{"compound": "YCo3Ge2", "space_group": "P6/mmm", "method": "r²SCAN", "spin polarization of the current (negative for minority spin) [%]": 0.0, "smallest principal value of the plasma frequency tensor [eV]": 2.44, "largest principal plasma frequency [eV]": 6.37, "ρλ product [10⁻¹⁶ Ω m²]": 15.5, "ρλ product along the best axis [10⁻¹⁶ Ω m²]": 7.3, "ρλ along the worst axis [10⁻¹⁶ Ω m²]": 35.6}
{"compound": "LiSbTe2", "space_group": "R-3m", "method": "r²SCAN+rVV10", "total (electronic + ionic) dielectric constant": 233.6}
{"compound": "hexagonal Ge2Sb2Te5", "space_group": "P-3m1", "method": "r²SCAN+D4", "ρ_calc [g/cm3]": 6.31, "ΔE vs. competing phases [meV/atom]": 13, "experiment": "density = 6.441 g/cm³ (trigonal, X-ray density)"}
{"compound": "YOBr", "space_group": "P4/nmm", "method": "optB86b-vdW", "computed bandgap [eV]": 4.32}
{"compound": "ZnGaBiTe", "space_group": "R3m", "method": "r²SCAN+rVV10", "volume [Å^3/atom]": 29.8}
{"compound": "Pd4S", "space_group": "P-42_1c", "method": "r²SCAN+rVV10", "largest principal plasma frequency [eV]": 2.87, "range of the plasma energy ħω_p over all directions (highest minus lowest) [eV]": 0.74}
{"compound": "CuPt-ordered In0.5Ga0.5P", "space_group": "R3m", "method": "HSE06", "volume [Å^3/atom]": 23.0}
{"compound": "ScBr3", "space_group": "R-3", "method": "r²SCAN+rVV10", "volume [Å^3/atom]": 29.9}
{"compound": "Ca3YTe4", "space_group": "Pm-3m", "method": "LDA", "net magnetic moment μ [μB per atom]": 0.00}
{"compound": "AuTeI", "space_group": "P2_1/c", "method": "optB86b-vdW", "E_form [eV per atom]": -0.04}
{"compound": "Ba2NiH6", "space_group": "Fm-3m", "method": "LDA", "ρ_calc [g/cm3]": 4.97, "DOS(EF) [per eV per atom]": 0.34}
{"compound": "HBO2", "space_group": "Pc", "method": "r²SCAN", "volume [Å^3/atom]": 6.8, "experiment": "HBO2 (P21/c): volume = 8.79 Å³/atom (183 K, diffraction)"}